DFT results

formula  symmetry  functional  remark  heat of formation [eV atom⁻¹]  measured
trigonal KPbTlBr6  P312  DFT-PBEsol  -  -1.03  -
orthorhombic Sc2TaRu3Si3  Amm2  DFT (r2SCAN)  -  -0.89  -
Zn6SSe2Te3  P3m1  DFT-PBEsol  -  -0.51  -
NiRhCu8  P2/m  DFT-PBEsol  -  0.01  -
Cs2CaMgI2Br4  I4/mmm  r²SCAN+SOC  doubtful: it includes the strain energy of another functional's geometry  -2.03  -
orthorhombic Sc3TaN4  Cmmm  DFT-PBEsol  -  -1.95  -
Hf6Mo3TlIn2  Cmmm  MS-PBEl  -  -0.23  -
CaRu2S5O  Cm  hybrid DFT (HSE06)  -  -0.74  -
β-Li3N  -  PET-OMat-S+D3(BJ) (machine-learned potential)  -  -0.59  Li3N (P6/mmm): formation enthalpy -164.6 kJ/mol (298 K)
Li2MgBr3Cl  Amm2  DFT (r2SCAN)  -  -1.90  -
RbTlCuAuI4  C2  r²SCAN+D3(BJ)  -  -0.82  -
c-BN  -  rVV10  -  -1.23  formation enthalpy -266.8 kJ/mol, or -1.383 eV/atom (cubic (c-BN), 298 K, fluorine combustion calorimetry)
orthorhombic LiGaSeS  I212121  DFT (LDA)  -  -1.00  -
V2Mo  Fmmm  RPA@r²SCAN  -  -0.04  -
Cs2TaOI4Br  I4mm  WC  -  -1.75  -
hexagonal BP  P-6m2  MS2  -  1.01  BP (F-43m): formation enthalpy -115.5 kJ/mol, or -0.5984 eV/atom (298 K, fluorine combustion calorimetry)
orthorhombic FrNa4Br5  Immm  DFT-PBEsol  -  -1.63  -
tetragonal MgAg2GeO4  I-4  DFT (r2SCAN)  -  -1.48  -
rhombohedral TlSbF6  R-3  DFT-PBEsol  -  -2.25  -
orthorhombic SrGaSi  Pmmm  DFT-PBEsol  -  -0.51  -
triclinic CaCrBr5Cl  P1  rVV10  -  -1.44  -
orthorhombic Sr2CuGa3  Pmm2  PET-OMAD-S (machine-learned potential)  -  -0.39  -
rhombohedral V2MoN3  R32  DFT-PBEsol  -  -1.13  -
rhombohedral CaAgTeI  R-3m  r²SCAN+D3(BJ)  -  -1.29  -